Simulation summary

Crystal & Symmetry & System & Theory & Remark & Result & experimental value \\
\hline
rock-salt hafnium(III) nitride & - & V_N^× defect, 32 atoms per supercell & PBEsol & - & density of states within about 0.4 eV of the Fermi energy 0.320 states/eV per atom & - \\
Sn5SiGe6 & #157 & - & GFN1-xTB (tight binding) & - & longitudinal acoustic velocity (polycrystalline average) 4.350 km/s; polycrystalline shear wave velocity 2.183 km/s; Debye temperature from elastic constants 242.5 K & - \\
L10 NiZn & P4/mmm & (110) surface, 9.6 Å film & WC & doubtful & density of states within about 0.2 eV of the Fermi energy 0.407 states/eV per atom & - \\
hexagonal cesium cadmium tribromide & - & In_Cd defect, on 1 of 6 sublattice sites & r²SCAN & - & total magnetic moment per cell 0.999 Bohr magnetons; maximum local spin moment 0.377 Bohr magnetons & - \\
SnGeN2 & Ima2 & (010) surface, 7.7 Å film & HSE06@PBE & - & IP 5.05 eV & - \\
Pb5SeTe4 & I4/mmm & (110) surface, 6.4 Å film & PBEsol & - & average nearest-neighbor distance ⟨dNN⟩ 2.966 angstrom; height difference between the highest and lowest nuclei in the film 3.317 angstrom; closest atom–atom distance 2.787 angstrom & - \\
(11-20)-oriented Sn2Si3C2Ge3 surface & #160 & 3.7 Å thick & LDA & doubtful: it includes the strain energy of another functional's geometry & surface energy σ 0.62 J/m2 & - \\
LiNa2S3 & #38 & - & PBEsol & - & volume per atom 20.2 Å^3/atom & - \\
ZnMg3Cd4Te8 & #119 & - & PBEsol & - & me* 0.10 m_e & - \\
InGa2AlO6 & Cm & Co substituting for Ga (site 1 of 2), 1 in 6 & PBE & doubtful: it includes the strain energy of another functional's geometry & substitution energy 2.74 eV & - \\
Zn2HgCdSe2Te2 & #6 & - & PBEsol & - & unit cell dimension a 7.434 angstrom; cell length b 4.308 angstrom; unit-cell parameter c 7.448 angstrom; conventional unit cell angle β 109.5 deg & - \\
quartz (silicon(IV) oxide) & #154 & B_Si defect, 16.7% B doping & PW91 & - & total magnetic moment per cell 1 Bohr magnetons; maximum local spin moment 0.164 Bohr magnetons & - \\
ordered Zr0.5Ti0.5Li & #74 & - & PW91 & - & volume per atom 20.0 Å^3/atom & - \\
sinoite (disilicon dinitride oxide) & - & - & HSE06@PBE & - & theoretical electronic band gap 6.40 eV & - \\
Ta8B3C & #89 & - & r²SCAN & - & ρ_calc 15.41 g/cc; average nearest-neighbor distance ⟨dNN⟩ 2.444 angstrom; unit cell dimension a 5.726 angstrom; unit-cell parameter c 4.905 angstrom; mean nearest-neighbour (NN) distance of boron for a coordination number of 10 2.461 angstrom; mean nearest-neighbour (NN) distance of carbon for a coordination number of 10 2.444 angstrom & - \\
NiSi3P4 & #121 & Ir_Ni defect, on 1 of 4 sublattice sites & PBEsol & - & unit cell dimension a 5.169 angstrom; unit-cell parameter c 10.44 angstrom; average distance from the impurity site to the 4 nearest atoms 2.238 angstrom; volumetric strain based on volume per atom 1.104 % & - \\
ZnCd2MgS4 & #6 & V_S^× defect (next to 3 Cd and 1 Mg), relative to the pure elements, supercell of 32 atoms & r²SCAN & - & defect formation enthalpy ΔHf 2.64 eV & - \\
(001)-oriented FeSi-type ruthenium monosilicide surface & - & 7.0 Å thick & PBEsol & - & work function φ 4.80 eV & - \\
(100)-oriented In3P2As surface & #44 & 4.2 Å thick & PBE0 & - & theoretical Eg^dir 3.125 eV & - \\
GeSiCSn & #156 & - & LDA & doubtful: it includes the strain energy of another functional's geometry & ΔEf 0.42 eV atom⁻¹ & - \\
ordered Ge1.5Si1.5N4 & #6 & S_N defect (site 3 of 8), on 1 of 16 sublattice sites & PBE & - & theoretical maximum gap around the Fermi energy 2.635 eV; theoretical energy of the lowest unoccupied state relative to the highest occupied state 0.000 eV & - \\
h-gallium monotelluride & - & two-dimensional structure, 4 layers thick & PBE+D3(BJ) & - & theoretical electronic band gap 0.39 eV & GaTe (P63/mmc): smallest direct gap 1.45 eV (film, optical transmission) \\
Zn2CdMg2O5 & #160 & Cd_Zn^× defect (site 1 of 2), 30 atoms per supercell & PBE & - & average outward relaxation of the first-neighbor shell around the defect 0.177 angstrom; maximum atomic displacement in the host lattice 0.184 angstrom & - \\
SnSi5 & #156 & Bi_Sn defect, on 1 of 4 sublattice sites & PET-OMat-S (machine-learned potential) & - & substitution energy 1.06 eV & - \\
ordered WS1.75Se0.25 & #156 & Fe_W defect (site 1 of 4), on 1 of 16 sublattice sites & HSEsol & - & total magnetic moment per cell 2 Bohr magnetons; maximum local spin moment 2.915 Bohr magnetons & - \\
ZrHfBr6Cl2 & #1 & - & MACE-MPA-0+D3(BJ) (machine-learned potential) & - & isotropic shear modulus μ (Hill approximation) 7.34 GPa; isotropic Young's modulus in the Voigt–Reuss–Hill (VRH) scheme 18.34 GPa; maximum zone-centre phonon frequency ω_max of the modelled cell 358.7 cm-1; formation energy referenced to the P2 phases of HfZrCl8 and HfZrBr8 -1.670 meV per atom; polycrystalline Poisson's ratio ν (Hill average) 0.250 & - \\
(100)-oriented CuSrBaO3 surface & #59 & 3.7 Å thick & vdW-DF2 & doubtful & maximum local spin moment 0.000 Bohr magnetons & - \\
GaInSc2Y2N6 & #5 & - & MACE-MPA-0 (machine-learned potential) & - & ΔEf -1.11 eV atom⁻¹ & - \\
CoFe4 & #87 & Fe_Co^× defect, 25 atoms per supercell & PBE & - & density of states within about 0.4 eV of the Fermi energy 0.751 states/eV per atom; degree of spin polarisation around EF 6.93 %; total magnetic moment per cell 58.09 Bohr magnetons; maximum local spin moment 2.532 Bohr magnetons & - \\
3R-tungsten(IV) sulfide & - & two-dimensional structure, 5 layers thick & PBE+D3(BJ) & - & energy of cleavage 0.59 J/m2 & - \\
W3S5Te & #8 & - & GLLB-SC & - & theoretical Eg^dir 2.092 eV & - \\
Ru7Mo & #35 & Pb_Mo defect, on 1 of 4 sublattice sites & PBE & doubtful: it includes the strain energy of another functional's geometry & substitution energy 2.45 eV & - \\